Task: estimate the GW (G0W0 from HSE06) result for AgBr3 (space group R-3m).
Answer: computed band gap E_g 2.03 eV

Q: What does HISS give for LiLa2FeO6 (space group R-3) (remark: not the ground state)?
A: The computed band gap E_g is 3.00 eV.

Task: estimate the r²SCAN result for monoclinic AsLiSSe (space group Cm).
Answer: computed band gap E_g 0.74 eV

Q: What does TASK give for LuScH4F2 (space group I4/mmm)?
A: The computed band gap E_g is 4.12 eV.

Q: What does r²SCAN0 give for vacancy-ordered double perovskite Br6Rb2Se (under 4 GPa)?
A: The computed band gap E_g is 2.91 eV.

Task: estimate the GAM result for AgNi2IO6 (space group R3) (remark: not the ground state; doubtful).
Answer: computed band gap E_g 0.64 eV

Task: estimate the GGA-PBEsol result for orthorhombic Ca2MnSe3 (space group Cmcm) (moments aligned ferromagnetically).
Answer: computed band gap E_g 0.43 eV

Task: estimate the optPBE-vdW result for triclinic C6H5BrN2 (space group P-1) (under 2 GPa).
Answer: computed band gap E_g 1.93 eV

Task: estimate the HSEsol+SOC result for rhombohedral Sc2SeSi (space group R-3m).
Answer: computed band gap E_g 0.00 eV

Q: What does GGA-PBEsol give for rhombohedral Cu7S5SeTe (space group R3m) (under 3 GPa)?
A: The computed band gap E_g is 0.00 eV.

Task: estimate the GGA-PBEsol result for TlCrIO6 (space group C2) (spins up-up-down).
Answer: computed band gap E_g 0.18 eV

Q: What does rev-vdW-DF2 give for monoclinic HfTe8Ti2Zr (space group P2/m)?
A: The computed band gap E_g is 0.00 eV.

Q: What does HSE give for V6Cr5Tl (space group Immm)?
A: The computed band gap E_g is 0.00 eV.

Task: estimate the r²SCAN result for hexagonal Se8TaW3 (space group P-6m2) (biaxially strained by -1.6% in the (0001) plane).
Answer: computed band gap E_g 0.00 eV

Q: What does HSE give for trigonal Hg3S5Se3Zn5 (space group P3m1)?
A: The computed band gap E_g is 0.71 eV.

Task: estimate the HSE result for tetragonal ordered Mg0.5Cd0.5Te (space group P-4m2).
Answer: computed band gap E_g 2.34 eV

Q: What does GGA-PBEsol give for SnO2 (space group Fd-3m) (+1.5% shear strain between [110] and [001])?
A: The computed band gap E_g is 1.90 eV.
Experiment gives unstrained SnO2 (rutile, P42/mnm) a band gap of 3.5 eV.

Task: estimate the MS1 result for rhombohedral Cl3Na (space group R-3m) ([1-100] axis strained by +1%, remaining dimensions unchanged).
Answer: computed band gap E_g 2.83 eV

Task: estimate the GGA-PBEsol result for monoclinic Cd4Cu2OS5 (space group C2/m).
Answer: computed band gap E_g 0.00 eV

Task: estimate the HSE06+D3(BJ) result for GaAlTe3 (space group Cmc21).
Answer: computed band gap E_g 1.40 eV

Task: estimate the PBEsol+DMFT result for tetragonal GeMnZr (space group I4/mmm) (uniaxial strain ∥ [001]: +2.25%).
Answer: computed band gap E_g 0.00 eV

Q: What does PBEsol+DMFT give for trigonal LiP2Pd2Sm (space group P-3m1) (uniaxial strain ∥ [1-100]: -2.4%) (remark: 4f levels left out)?
A: The computed band gap E_g is 0.00 eV.

Q: What does PBE0 give for fergusonite NbO4Y?
A: The computed band gap E_g is 5.98 eV.
Experimentally, it has a band gap of 4.4 eV (transmittance).

Task: estimate the r²SCAN result for Sn2SiSe3S (space group Cm) (Cm order with 33% unlike pairs).
Answer: computed band gap E_g 0.65 eV